Simulation summary

hybrid DFT (HSE06) gives the (111) surface of Tl2ReCl6 (space group Fm-3m) (5.6 Å film) (remark: not the ground state) a largest local spin magnetic moment μ_spin of 2.104 μB.

v2-sregTM gives PrMnSi (space group P4/nmm) a DOS near E_F (about ±0.2 eV) of 1.087 states/eV per atom, a spin polarisation of the electronic states near the Fermi level of 40.00 % and a largest local spin magnetic moment μ_spin of 2.033 μB. Experimentally, PrMnSi (Pmmn) has an ordered moment of 2.86 μB (for Mn, 2 K, neutron powder diffraction).

hybrid DFT (HSE06) predicts that MgF₂(010) surface (space group Pbcn) (8.3 Å thin film) has an avg. NN distance r_NN of 1.923 Å, an extent of the slab's atomic coordinates along the surface normal of 7.090 Å and a shortest interatomic distance d_min of 1.889 Å.

PET-MAD-S 1.6 (machine-learned potential) predicts that Ag₃SF₂(010) surface (space group Immm) (7.3 Å thin film) has a surface energy σ of 0.5 J/m2.

DFT (r2SCAN) predicts that a neutral Co-on-Zr antisite (14-fold site) in Zr6CoSn2 (space group P-62m) (27-atom cell) has a displacement d_max of the most displaced host atom of 0.158 Å.

DFT (PBEsol) predicts that W₂Pt₄Ni₃ (space group C2/m) has a frequency of the lowest Γ-point optical mode (negative values denote imaginary frequencies) of 80.07 cm^-1.

DFT (r2SCAN) predicts that HfZr₃N (space group Pm3̄m) has a DOS near E_F (about ±0.4 eV) of 0.811 states/eV per atom.

MACE-MPA-0 (machine-learned potential) gives Fe₁₁Si (space group Cmmm) an atomic volume of 12 Å3/atom.

DFT (r2SCAN) gives W replacing Mo (W_{Mo}) in VMoSb₄ (space group Cm) (1/6 substitution) a DOS near E_F (about ±0.4 eV) of 0.478 states/eV per atom.

DFT (PBEsol) gives Ag₃AuSe₂ (space group R32) a DOS near E_F (about ±0.4 eV) of 0.096 states/eV per atom.

DFT (PBEsol) gives Ni2CuAl (space group I4/mmm) an elastic stiffness constant C13 of 170.3 GPa, an elastic stiffness constant C33 of 220.9 GPa, an elastic stiffness constant C44 of 134.8 GPa, a Poisson's ratio (Voigt–Reuss–Hill average) of 0.315, a v_L (polycrystal) of 6.175 km/s and an isotropic aggregate V_S of 3.212 km/s.

SG4 predicts that Cd substituting for Ag (site 1 of 2) in TiAg3Zn12 (space group P4/mmm) (1 in 6) (remark: doubtful: it includes the strain energy of another functional's geometry) has a substitution energy E_sub of 0.6 eV.

DFT (r2SCAN) gives V₅Mo₄Rh (space group P4/mmm) a unit-cell edge length a of 3.054 Å, a lattice constant c of 15.20 Å, a mass density of 8.684 g/cm³, an avg. NN distance r_NN of 2.629 Å and a shortest interatomic distance d_min of 2.600 Å.

SevenNet-l3i5 (machine-learned potential) predicts that the neutral Sc self-interstitial (Scᵢ) in MgYSc₂O (space group P4/mmm) (relative to the pure elements, supercell of 30 atoms) has a ΔE_f of 3.0 eV.

r2SCAN+SOC predicts that neutral antisite Pt on the Sn sublattice (Pt_{Sn}) in Pt₅AlSn (space group P4/mmm) (28-atom host supercell) has a DOS near E_F (about ±0.4 eV) of 0.591 states/eV per atom.

r2SCAN+D3(BJ)-ATM predicts that ScZrZn₃ (space group Cmcm) has an atomic volume of 18 Å3/atom.

MACE-MPA-0 (machine-learned potential) predicts that the (110) surface of Zr5TaZn4 (space group P4/mmm) (4.7 Å film) has a surface energy σ of 1.5 J/m2.

DFT (LDA) predicts that Ca₂In₄O₇N (space group P1) (dopants far apart) has a M_tot per cell of 2 μB and a largest local spin magnetic moment μ_spin of 0.437 μB.

DFT (r2SCAN) gives ordered TiIn₀.₅Al₀.₅ (space group P4/mmm) a DOS near E_F (about ±0.2 eV) of 0.747 states/eV per atom and a mean carrier speed at the Fermi energy of 3.385 10⁵ m/s.

DFT (PBEsol) predicts that Fe₆ZnGe (space group P4/mmm) has an atomic volume of 12 Å3/atom.

LAK predicts that Sr₂AlGeAs (space group P2₁/m) has an average electron effective mass of 0.43 m₀.

HSE12 gives a (100) film of V4Rh5 (about 8 Å thick ({110} on the underlying cubic axes), with Ir for the outermost Rh) a calculated energy gap of 0.0 eV.

DFT (PBEsol) gives Sr replacing Cs (Sr_{Cs}) in Cs₂Li₂HfSe₄ (space group C222) (1/8 substitution) (remark: doubtful: the moment doesn't fit the electron count, so bands are partly filled on this k-mesh) a calculated largest spacing between adjacent energy levels near the Fermi level of 2.238 eV and a calculated HOMO-LUMO gap of 0.000 eV.

rev-vdW-DF2 predicts that neutral antisite Zn on the Mg sublattice (Zn_{Mg}) in Ca₅MgZn₂ (space group Fmmm) (relative to the pure elements, supercell of 32 atoms) (remark: doubtful: it includes the strain energy of another functional's geometry) has a ΔE_f of -0.2 eV.